Simulation summary

According to DFT-r2SCAN, Ag<sub>2</sub>CdGeSe<sub>4</sub> (space group I-4) (remark: doubtful) has a mean lattice thermal conductivity at 300 K of 0.548 W/(m K), a lattice thermal conductivity across the c axis at 300 K of 0.553 W/(m K), a lattice thermal conductivity along the c axis at 300 K of 0.539 W/(m K) and a mean lattice thermal conductivity at 300 K with a single isotope of each element of 0.549 W/(m K). At the CHGNet 0.3.0 (machine-learned potential) level, brookite (TiO<sub>2</sub>) (remark: without LO-TO splitting) shows a top optical phonon of 768 cm-1. Experimentally, TiO2 (rutile, P42/mnm) has a highest zone-centre phonon of 826 cm⁻¹ (Raman-active B2g mode). At the r2SCAN+D3(BJ)-ATM level, K<sub>5</sub>LiO<sub>2</sub>Po (space group P4/mmm) shows a mean electron mass of 0.39 m_e. At the DFT-PBEsol level, HfNb<sub>3</sub>PdIn (space group P1) (remark: doubtful: the cell and its end members may not have kept one structure) shows an energy of mixing from Nb4PdIn and Hf4PdIn in the Cmmm structure of 29.60 meV/atom. According to DFT-HSE06, Cs<sub>4</sub>AgI<sub>3</sub> (space group Cmmm) (under 2 GPa) has a computed smallest direct gap of 2.713 eV. At the DFT-r2SCAN level, La<sub>6</sub>N<sub>2</sub>O<sub>2</sub>SeS<sub>3</sub> (space group Cm) shows a static permittivity of 18. At the rev-vdW-DF2 level, YZr<sub>2</sub>N<sub>3</sub> (space group P-3m1) shows a volume of 13 Å³/atom. According to QSGW, rutile GeO2 (space group P42/mnm) (+2% uniaxial strain along [001]) has a computed band gap of 5.0 eV. Measurements on unstrained GeO2 (rutile, P42/mnm) find a band gap of 4.68 eV. According to DFT-PBEsol, CdMg<sub>2</sub>S<sub>2</sub>Se (space group R3m) has a volume of 24 Å³/atom. At the vdW-DF2 level, CsGeFBr2 (space group P21/m) shows an energy of formation of -1.9 eV/atom. According to DFT-HSE06, Cs<sub>4</sub>AuCuAs<sub>2</sub> (space group C2/m) (-0.75% [100] uniaxial strain) has a computed band gap of 1.6 eV. According to DFT-r2SCAN, CrGa2 (space group P6/mmm) has an energy of formation of 0.1 eV/atom. At the DFT-HSE06 level, ordered In<sub>0.5</sub>Al<sub>0.5</sub>Sb (space group R3m) (+0.8% [11-20] uniaxial strain) shows a mean transverse strain of -0.201 %. According to MS-B86bl, RuCuSn (space group P4/nmm) has an energy of formation of 0.1 eV/atom. At the r2SCAN0 level, Cu<sub>2</sub>ZnSnSe<sub>2</sub>S<sub>2</sub> (space group Pmn2<sub>1</sub>) shows an energy of mixing from Cu2ZnSnS4 and Cu2ZnSnSe4 in the Pmn21 structure of 9.907 meV/atom. At the DFT-PBEsol level, La<sub>3</sub>YS<sub>6</sub> (space group P3m1) (-1.5% (11-20) biaxial strain) shows a static permittivity of 19. At the optPBE-vdW level, SnPb5Se6 (space group P-31m) shows a computed band gap of 0.0 eV. At the PBEsol+DMFT level, TaNbVN<sub>3</sub> (space group Cm) shows a computed band gap of 0.0 eV. According to DFT-r2SCAN, Co<sub>5</sub>Ni (space group P4/mmm) has a volume of 11 Å³/atom. At the DFT-r2SCAN level, CaLa<sub>2</sub>Zn (space group P4/mmm) shows an energy of formation of -0.1 eV/atom. According to DFT-r2SCAN, SrPb<sub>5</sub>Te<sub>6</sub> (space group C2/m) (under 4.5 GPa) has a lattice constant a of 7.812 Å, a lattice constant b of 13.52 Å, a lattice constant c of 7.808 Å, a density of 8.067 g/cm³, a mean distance to the nearest neighbour of 3.175 Å and a shortest distance from Te to its first shell of neighbours of 3.165 Å. According to DFT-r2SCAN, SbGa3Se4Te2 (space group Cm) has a volume of 30 Å³/atom. At the PET-OMAD-S (machine-learned potential) level, Ta<sub>2</sub>Si (space group I4/mcm) (+2.4% (110) biaxial strain) (remark: without LO-TO splitting) shows a top optical phonon of 388 cm-1. At the DFT-r2SCAN level, In2S (space group P-3m1) shows a volume of 25 Å³/atom. According to PBE0, Ga2Al3N5 (space group I4/mmm) (at 4 GPa) has a computed smallest direct gap of 5.181 eV. In experiments on Al0.6Ga0.4N (alloy, wurtzite, P63mc), the band gap is 4.72 eV (film, 295 K, optical transmission). According to DFT-r2SCAN, Mn<sub>2</sub>CoSn (space group F-43m) (+1% (111) biaxial strain) has a density of states within about 0.2 eV of the Fermi level of 0.198 states/eV per atom, a mean Fermi velocity of 8.564 10⁵ m/s, an energy relative to the unstrained cell of 2.305 meV/atom and a mean in-plane stress, positive in tension of 2.580 GPa. At the rVV10 level, Al<sub>2</sub>Se<sub>5</sub> (space group C2/m) shows a hole mass (harmonic mean over directions) of 0.816 m_e, a shear modulus (Hill average) of 13.75 GPa, a Young's modulus (Hill average) of 34.45 GPa and a Poisson's ratio (Hill average) of 0.253. At the DFT-r2SCAN level, Be3Cd2Zn2Se7 (space group R3m) shows a lattice constant a of 3.927 Å, a lattice constant c of 68.87 Å, a density of 5.066 g/cm³ and a mean distance to the nearest neighbour of 2.341 Å. At the DFT-PBEsol level, ordered Ge<sub>0.7</sub>Si<sub>0.3</sub> (space group R3m) shows a bulk modulus of 76 GPa. According to PBE0, Cs3K2AgSb2 (space group R-3m) has a computed band gap of 2.2 eV. At the GW (G₀W₀@PBE) level, HfSn2S5Se (space group Cm) (-4.5% uniaxial strain along [001]) shows a computed band gap of 1.4 eV. According to DFT-PBEsol, FrKI<sub>2</sub> (space group R-3m) (-1.5% (0001) biaxial strain) has a volume of 50 Å³/atom.